Calculated properties

Crystal  Symmetry  Method  Result  experiment
scheelite-type BaWO4  I41/a  a learned potential, quasi-harmonic to first order, on a structure that the potential relaxed and DFT didn't  α_L (directional avg., 300 K, ML potential) 10.3 ppm/°C; MLIP-predicted mode-averaged Gruneisen parameter at T = 300 K 1.04; MLIP-predicted isochoric thermal pressure coefficient at 300 K 2.02 MPa/K; MLIP-predicted coefficient of thermal expansion α_a at 300 K 4.8 ppm/°C; linear thermal expansion coefficient along the b axis at 300 K from a machine-learned potential 4.8 ppm/°C; α_c (300 K, MLIP) 21.3 ppm/°C  linear thermal expansion coefficient = 10.95 10⁻⁶/K (single crystal, in the basal plane, 303.15 to 1423.15 K, dilatometry), linear thermal expansion coefficient = 4.43 10⁻⁶/K (scheelite, in the basal plane, 303 K, X-ray powder diffraction), linear thermal expansion coefficient = 23 10⁻⁶/K (single crystal, along c, 298.15 to 573.15 K)
GaMg2N4Sb  Pc, #7  a learned potential, quasi-harmonic to first order, on a structure that the potential relaxed and DFT didn't  α_L (directional avg., 300 K, ML potential) 4.5 ppm/°C; mean α_L (ML potential, 300–1000 K) 6.2 ppm/°C; MLIP-predicted mode-averaged Gruneisen parameter at T = 300 K 0.83; MLIP-predicted isochoric thermal pressure coefficient at 300 K 1.89 MPa/K  -
CuGa3P2Se2  P-4m2, #115  a learned potential, quasi-harmonic to first order, on a structure that the potential relaxed and DFT didn't  α_L (directional avg., 300 K, ML potential) 6.2 ppm/°C; mean α_L (ML potential, 300–1000 K) 6.9 ppm/°C; MLIP-predicted mode-averaged Gruneisen parameter at T = 300 K 0.84; MLIP-predicted isochoric thermal pressure coefficient at 300 K 1.50 MPa/K; MLIP-predicted coefficient of thermal expansion α_a at 300 K 4.9 ppm/°C; linear thermal expansion coefficient along the b axis at 300 K from a machine-learned potential 4.9 ppm/°C  -